DFT results

Crystal; Space group; System; Method; Cell volume per atom [Å³/atom]; lab value
rhombohedral CdNaAs₇O₁₈; R3m; -; r²SCAN+rVV10; 11.0; -
orthorhombic Pb₂SbF₇; Fmm2; -; DFT-r2SCAN; 16.3; -
orthorhombic silicon carbide (SiC); Pnma; -; DFT-HSE06; 10.4; SiC (R3m): volume = 10.33 Å³/atom (diffraction)
rhombohedral Y₂Te₂Se; R3̄m; -; HSE06+D3; 29.8; -
trigonal ZrAl₂Te₄; P3̄m1; -; r²SCAN+D4; 30.5; -
tetragonal In₂Se₂S; I4₁/amd; -; r²SCAN+rVV10; 26.7; -
tetragonal Ta₂₅CsTe₆Se₄; P4̄; -; r²SCAN+rVV10; 23.8; -
rhombohedral Ti₆Li₂NaB₁₄; R3̄m; -; DFT-r2SCAN; 9.9; -
hexagonal close-packed zirconium; -; ISPIN = 1; DFT-r2SCAN; 23.5; Zr (P63/mmc): volume = 23.28 Å³/atom (diffraction)
triclinic Ni₂Cs₄Te₅S; P1; -; r²SCAN+rVV10; 36.1; -
KLa(O2)2; C2/m; -; r²SCAN+rVV10; 14.7; -
trigonal MgAs₂O₆; P3̄1m; -; DFT-PBEsol; 10.1; -